DFT results

When LaIBr (P-3m1) (P-3m1 order with 25% unlike pairs) is calculated with vdW-DF-cx (remark: doubtful), the electronic DOS in a window of about ±0.4 eV centered on the Fermi energy is 0.858 states/eV per atom.
When Ni8Ge5Si3 (Pm) (+3% shear strain between [100] and [010]) is calculated with r2SCAN meta-GGA, the electronic DOS in a window of about ±0.4 eV centered on the Fermi energy is 0.292 states/eV per atom.
We ran MACE-MPA-0+D3(BJ) (machine-learned potential) on alpha-Zn3P2 (P42/nmc) (-2% uniaxial strain along [110]) and found that its strain energy per atom is 1.258 meV per atom and its uniaxial stress (tension positive) is -1.105 GPa.
We ran DFT (PBE) on As2BaPd2 (P4/mmm) and found that its atomic volume is 22.6 Å3/atom.
We ran GFN1-xTB (tight binding) on CSi7 (Pmm2) (remark: without LO-TO splitting) and found that its ω_max(Γ) is 563 1/cm.
When AsBrInTl (Fmmm) (-1.5% equibiaxial strain in (001)) is calculated with DFT (PBE), the calculated E_gap is 0.00 eV.
When ordered Sr0.5Ca0.5S (R-3m) is calculated with DFT-LDA, the electron band mass is 0.38 m_0.
When BaCaO6Ti2 (Fm-3m) is calculated with WC, the calculated lowest direct bandgap is 1.838 eV.
We ran DFT-LDA on MgZnSe2 (P3m1) and found that its electron band mass is 0.13 m_0.
We ran DFT (PBE) on FePt (Pm-3m) (remark: not the ground state) and found that its calculated E_gap is 0.00 eV. Experimentally, FePt (P4/mmm) has a band gap of 0 eV (metallic, no gap).
When CoPt3Si8 (Cmmm) (under uniaxial strain of +3% in the [001] direction) is calculated with DFT (PBE), the longest Si–neighbour distance in the first coordination sphere is 2.966 Å and the mean lateral strain ε_lat is -1.064 %.
We ran GFN1-xTB (tight binding) on ordered Ga0.5Al0.5As (Cm) and found that its atomic volume is 22.8 Å3/atom.
When Hf3Ti5N8 (P2/m) is calculated with r2SCAN meta-GGA, the ΔEf is -1.96 eV per atom.
When ordered Hg0.5Zn0.5O (Cmmm) (ε = +3.6% along [100], all other strain components zero) is calculated with DFT (PBE), the strain energy per atom is 6.301 meV per atom and the uniaxial stress (tension positive) is 3.664 GPa.
We ran SevenNet-l3i5 (machine-learned potential) on zincblende AsIn (+1% equibiaxial strain in (110)) and found that its atomic volume is 30.0 Å3/atom. In the lab, unstrained AsIn (F-43m) shows a volume of 27.79 Å³/atom (diffraction).
When elpasolite Cl6Cs2NaY (under 0.5 GPa pressure) is calculated with r2SCAN meta-GGA, the atomic volume is 30.2 Å3/atom. Experiment gives Cl6Cs2NaY (Fm-3m) at ambient pressure a volume of 30.97 Å³/atom (diffraction).
We ran PET-OMAD-S (machine-learned potential) on PbSeSnTe (P4/mmm) (under uniaxial strain of +3% in the [001] direction) and found that its strain energy per atom is 8.880 meV per atom and its uniaxial stress (tension positive) is 2.992 GPa.
We ran SevenNet-l3i5 (machine-learned potential) on Na2O3S3V2 (R3m) (remark: without LO-TO splitting) and found that its ω_max(Γ) is 782 1/cm.
We ran DFT (PBEsol) on AlSe (I4/mcm) and found that its atomic volume is 22.0 Å3/atom.
We ran HSE06@PBE on MgZnSn2O6 (R3) (+1.2% biaxial strain in the (0001) plane) and found that its calculated E_gap is 3.61 eV.
We ran DFT (PBE) on InN3Sc2 (P-3m1) and found that its elastic stiffness constant C33 is 366.2 GPa, its elastic stiffness constant C44 is 91.28 GPa, its Poisson's ratio (Hill) is 0.246, its polycrystalline longitudinal sound velocity is 7.714 km/s, its S-wave velocity of the polycrystalline material is 4.479 km/s and its elastic Debye temperature θD is 646.8 K.
We ran DFT (PBE) on B1 CSi and found that its electronic DOS in a window of about ±0.2 eV centered on the Fermi energy is 0.144 states/eV per atom.
When 2H-Se2W is calculated with MACE-MPA-0+D3(BJ) (machine-learned potential), the atomic volume is 20.6 Å3/atom. Experiment gives it a volume of 20.26 Å³/atom (diffraction).
When LuS4V (I41/amd) (under uniaxial strain of -1% in the [110] direction) is calculated with PET-OMat-S+D3(BJ) (machine-learned potential), the strain energy per atom is 0.151 meV per atom and the uniaxial stress (tension positive) is -0.210 GPa.